Computed values

cubic K1 La1 Nb1 O6 Ru1 (F-43m, no. 216), uniaxial strain ∥ [111]: -1.5% by SevenNet-l3i5 (machine-learned potential) => cell volume per atom 13 Å^3/atom
Fe3PtNi4 (P4/mmm) by MACE-MPA-0 (machine-learned potential) => cell volume per atom 12 Å^3/atom
cubic O6 Pb1 Sn1 Sr1 Zr1 (F-43m, no. 216) by r2SCAN => cell volume per atom 14 Å^3/atom
orthorhombic Au1 Sb2 Sn2 (Aea2, no. 41), under biaxial strain of +1% in the (001) plane by PBEsol => cell volume per atom 26 Å^3/atom
Li2Ca4ZnCd (R-3m), -1.5% biaxial strain in the (0001) plane by PBEsol => cell volume per atom 26 Å^3/atom
orthorhombic Ge1 Hf2 O8 Sn1 (Immm, no. 71), under an applied pressure of 7.5 GPa by MACE-MPA-0 (machine-learned potential) => cell volume per atom 11 Å^3/atom
O1 Zn1, uniaxial strain ∥ [0001]: -1.5% by PET-OMAD-S (machine-learned potential) => cell volume per atom 12 Å^3/atom [lab value: unstrained O1 Zn1 (P63mc): volume 11.90 Å³/atom (293 K, diffraction)]
monoclinic Ge1 Mo1 Si3 W1 (Cm, no. 8) by PBEsol => cell volume per atom 14 Å^3/atom